monoclinic Cd2MgSe3 (space group P21)
functional: PBEsol
remark: doubtful: it relaxed to a cell whose proportions differ from the given one's by over 8%
direction-averaged hole mass m_h (harmonic mean): 0.316 m_0

monoclinic VTaP2 (space group C2), +0.5% biaxial strain parallel to (001)
functional: PBEsol
elastic strain energy: 0.974 meV atom⁻¹
average in-plane stress (tensile positive): 2.257 GPa

trigonal TiGeSi2O8 (space group P3m1)
functional: r2SCAN
cell volume per atom: 19.5 Å³/atom

tetragonal TaVO4 (space group I-4m2), -1% biaxial strain parallel to (110)
functional: LAK
cell volume per atom: 12.3 Å³/atom

Ba2HfPbO6 (space group P4/mmm), +2% biaxial strain in the (001) plane
functional: PBE
lattice strain perpendicular to the (001) planes: -1.046 %

CuPt-ordered GaAlAs2 (space group R3m)
functional: LDA
remark: without LO-TO splitting
highest-frequency Γ mode without LO–TO splitting: 364 cm-1

D022 Al3Ta
functional: EAM (force field)
cell volume per atom: 16.8 Å³/atom
measured: volume 15.75 Å³/atom (293 K, diffraction)

AlB2-type TiB2 (space group P6/mmm)
functional: r2SCAN
remark: without LO-TO splitting
highest-frequency Γ mode without LO–TO splitting: 894 cm-1

cubic TiSrO3, Pmmm initial structure
functional: LDA
remark: doubtful: it includes the strain energy of another functional's geometry
total energy with respect to the Pm-3m structure: 0.04 meV atom⁻¹

Na6CuCrF12 (space group R-3)
functional: PBE+U
net magnetization: 0.25 μB/atom

C, freestanding sheet, uniaxial strain of +3% parallel to the shortest primitive vector
functional: LCBOP (force field)
remark: without LO-TO splitting
highest-frequency Γ mode without LO–TO splitting: 1519 cm-1

orthorhombic TiHfSi4 (space group F222), under uniaxial strain of -1% in the [001] direction
functional: MACE-MPA-0 (machine-learned potential)
cell volume per atom: 15.1 Å³/atom